Computed values

Crystal & Symmetry & Case & experiment & Method & Result \\
\hline
FeRhAl$_{2}$ (104) & P4/mmm & - & - & r²SCAN & E$_{vac}$ − E$_{F}$ 4.80 eV \\
BaCaS$_{2}$ & Pmmn & - & - & r²SCAN & formation enthalpy -2.38 eV per atom \\
Fe$_{21}$Ga$_{7}$O$_{40}$ & P1 & - & - & r2SCAN+U & formation enthalpy -1.77 eV per atom \\
BaB6 & Pm-3m & - & - & r²SCAN & magnetic moment 0.00 Bohr magnetons per atom \\
MoFe$_{2}$Ru$_{3}$ (10$\bar{1}$1) & R$\bar{3}$m & - & - & r²SCAN & surface formation energy 2.70 J/m² \\
Mg$_{3}$Co$_{2}$H$_{12}$ & P$\bar{4}$m2 & - & - & r²SCAN & bulk modulus B 62 GPa \\
Ti$_{4}$Fe$_{3}$Rh$_{4}$Sn$_{4}$ & P$\bar{4}$3m & - & - & r²SCAN & bulk modulus B 161 GPa \\
BiCoMn2O6 & Pca21 & - & - & r2SCAN+U+rVV10 & calculated direct gap E$_{g}$^dir 0.28 eV \\
AgMgCdInTe4 & I-4 & - & - & r2SCAN+rVV10 & elastic shear modulus 13 GPa; modulus of elasticity 36 GPa \\
Ga$_{3}$Se$_{4}$ & P2/m & - & - & r2SCAN+rVV10 & calculated direct gap E$_{g}$^dir 0.82 eV \\
PtMoS4 & P63/mmc & - & - & r2SCAN+rVV10 & calculated direct gap E$_{g}$^dir 1.27 eV \\
Cr$_{2}$ZrO$_{4}$ & I4$_{1}$/a & - & - & r²SCAN & formation enthalpy -2.66 eV per atom \\
Na$_{3}$BiO$_{4}$ & P2/c & - & band gap 2.61 eV (monoclinic, powder) & HSE06 & calculated direct gap E$_{g}$^dir 2.72 eV \\
LaAl$_{4}$Si$_{3}$ & R$\bar{3}$m & - & - & GGA-PBEsol & magnetic moment 0.00 Bohr magnetons per atom \\
K3Ta2TcO8F & Cmcm & - & - & r²SCAN & bulk modulus B 149 GPa \\
CaCuBi & P6$_{3}$/mmc & - & - & r²SCAN & magnetic moment 0.00 Bohr magnetons per atom \\
TaCoB & P$\bar{6}$2m & ISPIN = 1 & - & r²SCAN & bulk modulus B 302 GPa \\
CaRu$_{2}$O$_{4}$ & Pnma & - & - & r²SCAN & bulk modulus B 200 GPa \\
defect stannite zinc gallium selenide & I$\bar{4}$2m & - & band gap 2.44 eV (defective stannite, single crystal, 0 K, temperature-dependent optical absorption) & HSE06 & calculated VBM–CBM gap 2.07 eV \\
PdAs2 & Pa-3 & - & density 7.93 g/cm³ (pyrite, single crystal, calculated from the measured unit cell) & r²SCAN & volumetric mass density 7.77 g/cm³; energy relative to competing phases -97 meV per atom; E$_{coh}$ per atom 3.63 eV per atom; total density of states (TDOS) at E$_{F}$ 0.15 per eV per atom \\
Zr$_{2}$Ir$_{3}$Pt$_{3}$ (112) & Pmmm & - & - & r²SCAN & E$_{vac}$ − E$_{F}$ 4.95 eV \\
In$_{3}$BiTe & P2$_{1}$/m & - & - & r2SCAN+rVV10 & calculated VBM–CBM gap 0.00 eV \\
CoNi$_{2}$Cu$_{2}$ & R$\bar{3}$m & double counting: fixed, bands: pbesol, kelvin: 300 & - & PBEsol+DMFT at 300 K with a fixed double counting, paramagnetic & energy gap from paramagnetic DMFT 0.0 eV; DMFT mass enhancement 1/Z 2.32; Sommerfeld coefficient γ per formula unit from DMFT 48.1 mJ/(mol K²); largest long-lived local moment of the paramagnet along a single axis from dynamical mean-field theory 0.77 Bohr magnetons; largest equal-time local moment along one axis in DMFT 1.63 Bohr magnetons \\
Bi2MoO5 & Pc & - & - & r2SCAN+rVV10 & formation enthalpy -1.66 eV per atom \\
Ga$_{2}$NbO$_{5}$ & P$\bar{1}$ & - & - & HSE06 & calculated VBM–CBM gap 0.00 eV \\
Li$_{2}$Mn$_{4}$GaGe & P4/mmm & - & - & r²SCAN & volumetric mass density 5.48 g/cm³; energy relative to competing phases 93 meV per atom; E$_{coh}$ per atom 3.03 eV per atom; total density of states (TDOS) at E$_{F}$ 0.23 per eV per atom \\
Hf2NbO6 & P63/mmc & - & - & r²SCAN & atomic volume 13.1 A^3/atom \\
Mg5MnV2O8 & Pm & - & - & r2SCAN+U & bulk modulus B 170 GPa \\
NaBa$_{2}$Cu$_{2}$O$_{5}$ & Immm & - & - & r2SCAN+U & atomic volume 15.2 A^3/atom \\
ZrGe$_{7}$ & R$\bar{3}$m & - & - & r²SCAN & volumetric mass density 6.09 g/cm³; energy relative to competing phases 350 meV per atom; E$_{coh}$ per atom 3.99 eV per atom; total density of states (TDOS) at E$_{F}$ 0.44 per eV per atom \\
RbSrFe$_{3}$O$_{6}$ & P2$_{1}$ & - & - & r2SCAN+U & elastic shear modulus 17 GPa; modulus of elasticity 45 GPa \\
Zr$_{4}$V$_{3}$CrAs$_{4}$ (112) & Pmmm & - & - & r²SCAN & surface formation energy 1.46 J/m² \\